Simulation summary

Mg2InAl3O8 (Cm) (-0.8% biaxial strain in the (100) plane) was studied in PBEsol, where its lattice constant a equals 16.87 Å, its lattice constant b equals 3.150 Å, its lattice constant c equals 5.492 Å, its density equals 4.265 g/cm³, its mean distance to the nearest neighbour equals 1.905 Å and its shortest distance from Al to its first shell of neighbours equals 1.811 Å. Within PBE, ZrN (P6$_3$/mmc) is found to have a lattice constant a of 3.194 Å, a lattice constant c of 5.495 Å, a density of 7.199 g/cm³, a mean distance to the nearest neighbour of 2.299 Å, a shortest distance from Zr to its first shell of neighbours of 2.299 Å and a longest distance from Zr to its first shell of neighbours of 2.299 Å. Experiment gives ZrN (fcc, Fm-3m) a density of 7.09 g/cm³. Within PBE, InAl2P3 (P3m1) (at 8 GPa) is found to have a lattice constant a of 3.876 Å, a lattice constant c of 9.526 Å, a density of 3.506 g/cm³ and a mean distance to the nearest neighbour of 2.340 Å. Within PBEsol, Mg5CdO6 (Cm) is found to have a lattice constant a of 10.60 Å, a lattice constant b of 3.545 Å, a lattice constant c of 7.547 Å, a density of 3.866 g/cm³, a mean distance to the nearest neighbour of 2.034 Å and a β of the conventional cell of 90.84 °. Zr$_4$TiN$_5$ (C2/m) (+3% biaxial strain in the (001) plane) was studied in PBE, where its lattice constant a equals 10.96 Å, its lattice constant b equals 3.300 Å, its lattice constant c equals 7.774 Å, its density equals 6.597 g/cm³, its mean distance to the nearest neighbour equals 2.224 Å and its shortest distance from Ti to its first shell of neighbours equals 2.214 Å. Within PBE, Sr$_2$ZrRuO$_6$ (I4/m) (-2% uniaxial strain along [001]) is found to have a lattice constant a of 5.736 Å, a lattice constant c of 8.003 Å, a density of 5.846 g/cm³, a mean distance to the nearest neighbour of 2.124 Å, a shortest distance from Sr to its first shell of neighbours of 2.650 Å and a longest distance from Sr to its first shell of neighbours of 3.063 Å. Within PBE+D3(BJ), In$_3$Ga$_4$AlSe$_8$ (P3m1) is found to have a lattice constant a of 3.858 Å, a lattice constant c of 32.51 Å, a density of 5.080 g/cm³, a mean distance to the nearest neighbour of 2.538 Å, a shortest distance from Al to its first shell of neighbours of 2.484 Å and a longest distance from Al to its first shell of neighbours of 2.486 Å. HfZrO$_4$ (P$\bar{4}$m2) (+0.5% biaxial strain in the (110) plane) was studied in PBE, where its lattice constant a equals 3.614 Å, its lattice constant c equals 5.273 Å, its density equals 8.048 g/cm³, its mean distance to the nearest neighbour equals 2.076 Å, its shortest distance from O to its first shell of neighbours equals 2.076 Å and its longest distance from O to its first shell of neighbours equals 2.077 Å. rock-salt ZrC (Fm-3m) was studied in r²SCAN, where its lattice constant a equals 4.711 Å, its density equals 6.557 g/cm³, its mean distance to the nearest neighbour equals 2.356 Å and its shortest distance from Zr to another atom equals 2.356 Å. In the lab, it shows a = 4.698 Å (face-centred cubic) and a density of 6.6 g/cm³ (cubic, 293 K). Within PBE, Ba$_2$ZrSnO$_6$ (Fm$\bar{3}$m) (-1.5% uniaxial strain along [111]) is found to have a lattice constant a of 8.386 Å, a density of 6.541 g/cm³, a mean distance to the nearest neighbour of 2.263 Å, a shortest distance from Ba to its first shell of neighbours of 2.943 Å, a longest distance from Ba to its first shell of neighbours of 2.983 Å and a mean transverse strain of 0.380 %. Within LDA, HfSn$_2$GeO$_8$ (Cmm2) (+1.5% uniaxial strain along [100]) is found to have a lattice constant a of 6.677 Å, a lattice constant b of 6.618 Å, a lattice constant c of 6.188 Å, a density of 7.488 g/cm³, a mean distance to the nearest neighbour of 1.967 Å and a shortest distance from Ge to its first shell of neighbours of 1.900 Å. Within PBE, Li$_2$OsFeN$_6$ (R$\bar{3}$) (at 16 GPa) is found to have a lattice constant a of 5.039 Å, a lattice constant c of 11.88 Å, a density of 6.557 g/cm³, a mean distance to the nearest neighbour of 1.856 Å, a shortest distance from Os to its first shell of neighbours of 1.914 Å and a longest distance from Os to its first shell of neighbours of 1.914 Å. Ga$_2$AlN$_3$ (Cm) (-1.5% biaxial strain in the (100) plane) was studied in PBE, where its lattice constant a equals 11.84 Å, its lattice constant b equals 3.140 Å, its lattice constant c equals 7.455 Å, its density equals 5.166 g/cm³, its mean distance to the nearest neighbour equals 1.918 Å and its shortest distance from N to its first shell of neighbours equals 1.895 Å. Within r²SCAN, WMo$_3$N$_2$ (C2/m) is found to have a lattice constant a of 9.196 Å, a lattice constant b of 4.239 Å, a lattice constant c of 8.403 Å, a density of 11.39 g/cm³, a mean distance to the nearest neighbour of 2.116 Å and a β of the conventional cell of 117.2 °. Within PBE, Li$_2$AgAl$_3$O$_6$ (C2/m) is found to have a lattice constant a of 10.66 Å, a lattice constant b of 2.874 Å, a lattice constant c of 8.523 Å, a density of 4.360 g/cm³, a mean distance to the nearest neighbour of 2.002 Å and a β of the conventional cell of 119.3 °. Within PBEsol, PdTe$_2$ (P$\bar{3}$m1) (at 3 GPa) is found to have a lattice constant a of 3.997 Å, a lattice constant c of 4.980 Å, a density of 8.714 g/cm³, a mean distance to the nearest neighbour of 2.679 Å, a shortest distance from Pd to its first shell of neighbours of 2.679 Å and a longest distance from Pd to its first shell of neighbours of 2.679 Å. In experiments on PdTe2 (Cd(OH)2 (C6) type, P-3m1) at ambient pressure, the density is 8.33 g/cm³ (single crystal, pycnometry). In experiments on PdTe2 (P-3m1) at ambient pressure, a = 4.03, c = 5.12 Å.